Computed values

| Compound | Space group | Method | Remark | Result | experimental value |
|---|---|---|---|---|---|
| CsK2InBr6 | R3 | r2SCAN+rVV10 | - | calculated least direct gap 3.55 eV | - |
| NaTlBeCl4 | P2_1/m | r2SCAN+rVV10 | - | calculated least direct gap 5.13 eV; calculated band gap with spin-orbit coupling 4.43 eV | - |
| C7H8N2O2 | P-1 | r2SCAN+rVV10 | - | calculated least direct gap 2.91 eV | - |
| TlErGeBr6 | P312 | hybrid DFT (HSE06) | 4f levels left out | calculated least direct gap 4.19 eV; calculated band gap with spin-orbit coupling 3.78 eV; calculated least direct gap with spin-orbit coupling 3.96 eV | - |
| CaVCl4 | C2/m | hybrid DFT (HSE06) | - | calculated least direct gap 4.11 eV | - |
| Ca4PbSn | P4/mmm | hybrid DFT (HSE06) | - | calculated least direct gap 1.13 eV; calculated band gap with spin-orbit coupling 0.64 eV; calculated least direct gap with spin-orbit coupling 0.82 eV | - |
| MgAl4O7 | C2/c | GW (G0W0 from r2SCAN) | - | calculated least direct gap 7.77 eV; quasiparticle weight at valence top 0.80; quasiparticle weight at conduction bottom 0.87 | - |
| LiNbO3 | Pbcm | DFT (r2SCAN) | - | calculated least direct gap 3.38 eV | LiNbO3 (R3c): smallest direct gap 3.8 eV (single crystal, optical absorption) |
| Na4SeO5 | P-1 | DFT (r2SCAN) | - | calculated least direct gap 2.17 eV | - |
| C19H17NS2 | P-1 | hybrid DFT (HSE06) | - | calculated least direct gap 4.06 eV; calculated band gap with spin-orbit coupling 4.03 eV | - |
| MgAl2Se2S2 | R-3m | hybrid DFT (HSE06) | - | calculated least direct gap 3.29 eV; calculated band gap with spin-orbit coupling 3.25 eV | - |
| Cs4GeO4 | P-1 | hybrid DFT (HSE06) | - | calculated least direct gap 3.81 eV; calculated band gap with spin-orbit coupling 3.73 eV | - |
| hexagonal CsMgPO4·6H2O | - | hybrid DFT (HSE06) | - | calculated least direct gap 6.81 eV; calculated band gap with spin-orbit coupling 6.81 eV | - |
| Zr6Nb2O17 | C2 | hybrid DFT (HSE06) | - | calculated least direct gap 4.55 eV; calculated band gap with spin-orbit coupling 4.46 eV | - |
| 6H-cadmium iodide | P-3m1 | hybrid DFT (HSE06) | - | calculated least direct gap 3.31 eV; calculated band gap with spin-orbit coupling 2.81 eV; calculated least direct gap with spin-orbit coupling 3.02 eV | CdI2 (P63mc): smallest direct gap 3.8 eV (at an unstated temperature, by optical reflectivity, on a single crystal), band gap 3.2 eV (an indirect gap, at an unstated temperature, by optical absorption, on a single crystal) |
| rubidium hexafluoroarsenate | R-3m | hybrid DFT (HSE06) | - | calculated least direct gap 8.28 eV; calculated band gap with spin-orbit coupling 8.17 eV | - |